Calculated properties

Q: What does HSE06@PBE give for Ga3AlAs4 (space group Cm) (-0.5% biaxial strain in the (001) plane)?
A: The calculated min. direct gap is 1.522 eV.
When Ga0.75Al0.25As (alloy, F-43m) is measured, the band gap is 1.81 eV (film, 300 K, direct, reflectivity).

Q: What does HSE06@PBE give for SnAl$_{2}$BaO$_{6}$ (space group R32) (at 7.5 GPa)?
A: The calculated min. direct gap is 1.711 eV.

Task: estimate the hybrid DFT (HSE06) result for cubic CaTiO3 (space group Pm-3m).
Answer: calculated min. direct gap 3.821 eV
When CaTiO3 (orthorhombic perovskite, Pnma) is measured, the smallest direct gap is 3.5 eV (Gamma-Gamma, approximate).

Task: estimate the hybrid DFT (HSE06) result for zinc-blende AlP (space group F-43m) (-1.6% biaxial strain in the (111) plane).
Answer: calculated min. direct gap 4.103 eV
When unstrained AlP (F-43m) is measured, the smallest direct gap is 3.62 eV (experimental value from Madelung's handbook).

Q: What does HSE06@PBE give for wurtzite BP (biaxial ε$_{∥}$ = +2%, (0001) plane)?
A: The calculated min. direct gap is 3.462 eV.
Experiment gives BP (F-43m) a smallest direct gap of 4.25 eV (film, photo- and electroreflectance).

Task: estimate the SCAN result for AlInAsSb (space group P3m1) (remark: doubtful: the gap is so narrow that the bands may be crossed or inverted).
Answer: calculated min. direct gap 0.073 eV

Task: estimate the DFT (PBEsol) result for ScGa$_{5}$N$_{6}$ (space group R3) (fixed Ga$_{5}$AlN$_{6}$ cell).
Answer: calculated min. direct gap 2.606 eV

Task: estimate the DFT (PBEsol) result for SiGe (space group Cm) (+3% axial strain along [100] at fixed cross-section).
Answer: calculated min. direct gap 0.218 eV

Q: What does PBE0@PBE give for Al$_{3}$As$_{2}$Sb (space group P3m1) ([1-100] axis strained uniaxially by +0.75%)?
A: The calculated min. direct gap is 1.642 eV.

Task: estimate the r2SCAN+rVV10 result for HGaO$_{2}$ (space group P2$_{1}$3).
Answer: calculated min. direct gap 3.522 eV
Measurements on HGaO2 (Pnma) find a band gap of 5.27 eV (film).

Q: What does rev-vdW-DF2 give for PbCdO$_{2}$ (space group P4mm)?
A: The calculated min. direct gap is 1.580 eV.

Q: What does PBEsol0 give for In$_{2}$ScYN$_{4}$ (space group R-3m) ([11-20] axis strained uniaxially by -1.5%)?
A: The calculated min. direct gap is 3.600 eV.

Q: What does HSE06@PBE give for WCa$_{3}$O$_{6}$ (space group R-3) (under biaxial strain of +2% in the (0001) plane, other dimensions fixed)?
A: The calculated min. direct gap is 5.122 eV.

Task: estimate the DFT (PBE) result for Ta2O5 (space group Pbam).
Answer: calculated min. direct gap 2.949 eV
Experimentally, Ta2O5 (Amm2) has a band gap of 4.0 eV (powder, diffuse reflectance).

Q: What does PBEsol0 give for SnMgO$_{2}$ (space group P4mm)?
A: The calculated min. direct gap is 3.419 eV.

Q: What does rSCAN give for pretulite (ScPO$_{4}$) (biaxial ε$_{∥}$ = -1%, (001) plane)?
A: The calculated min. direct gap is 5.564 eV.

Q: What does hybrid DFT (HSE06) give for SbInSe$_{2}$Te (space group R3m) (remark: doubtful: the step to a band edge, which was taken from another method's bands, may not hold here)?
A: The calculated min. direct gap is 0.546 eV.

Q: What does DFT (LDA) give for α-GaN (biaxial ε$_{∥}$ = +2%, (0001) plane)?
A: The calculated min. direct gap is 1.710 eV.
As measured, unstrained GaN (wurtzite, P63mc) has a band gap of 3.3 eV.

Q: What does hybrid DFT (HSE06) give for BN (space group P-6m2)?
A: The calculated min. direct gap is 5.762 eV.
In experiments on BN (hexagonal (layered), P63/mmc), the smallest direct gap is 6.42 eV (film, 300 K, photocurrent excitation spectroscopy).

Task: estimate the BLYP result for Al$_{4}$GaPAs$_{4}$ (space group R3m) (under biaxial strain of +2% in the (0001) plane, other dimensions fixed).
Answer: calculated min. direct gap 1.063 eV

Task: estimate the DFT (r2SCAN) result for K2TaNbO6 (space group P4mm).
Answer: calculated min. direct gap 2.710 eV

Q: What does HSE06@PBE give for HgK$_{2}$O$_{2}$ (space group I4/mmm) ([110] axis strained uniaxially by +0.5%)?
A: The calculated min. direct gap is 3.789 eV.

Task: estimate the LDA+U result for SnZrSr$_{2}$O$_{6}$ (space group I4/m).
Answer: calculated min. direct gap 3.991 eV

Q: What does DFT (r2SCAN) give for SnBi$_{2}$MgO$_{6}$ (space group Cm)?
A: The calculated min. direct gap is 3.540 eV.